AlCu₄Ti₅ in P4/mmm / r²SCAN-L (remark: doubtful: it includes the strain energy of another functional's geometry) / formation energy per atom -0.1 eV/atom
delafossite CuLaO₂, -1.5% (11-20) biaxial strain / r²SCAN / ΔE vs. the undeformed cell 4.998 meV per atom / direction-averaged in-plane stress σip (positive for tension) -2.982 GPa
Mn₃Sn in Fm-3m, under uniaxial strain of -4.5% in the [001] direction / GGA-PBEsol (remark: not the ground state; doubtful) / DOS near EF (about ±0.2 eV) 0.716 states/eV per atom / Fermi-surface average of vF 1.843 10⁵ m/s / spin polarization near EF 92.49 % / highest spin moment of any atom 2.917 Bohr magnetons / magnetocrystalline anisotropy energy (positive for an easy axis) -0.029 meV per atom / K_MCA (> 0 for an easy axis) -0.362 MJ/m³; vs experiment: unstrained Mn3Sn (P63/mmc): ordered moment 2.54 μB (single crystal, for Mn, single-crystal neutron diffraction at 300 K)
S₃Sr in P-42₁m / vdW-DF3-opt2 (remark: without LO-TO splitting) / maximum zone-center phonon frequency (no LO-TO splitting) 430 cm^-1
FeHf₂In in P4/mmm / SG4 (remark: without LO-TO splitting) / maximum zone-center phonon frequency (no LO-TO splitting) 198 cm^-1
Cu₂GeTe₃ in Imm2, under 2 GPa / GGA-PBEsol / DOS near EF (about ±0.2 eV) 0.165 states/eV per atom / modulus of rigidity (Hill average) 23.63 GPa / Young's modulus (Voigt–Reuss–Hill average) 63.53 GPa / ν_VRH 0.344 / aggregate compressional wave velocity VP 3.953 km/s / isotropic aggregate VS 1.928 km/s
FeGe₂Mg₆ in P-62m / HSE (remark: doubtful: the run may have ended in a false, metastable or unconverged electronic or spin state) / net magnetic moment μ 0.2 Bohr magnetons per atom
Co₃CuPt in R3m / EAM (force field) (remark: without LO-TO splitting) / maximum zone-center phonon frequency (no LO-TO splitting) 288 cm^-1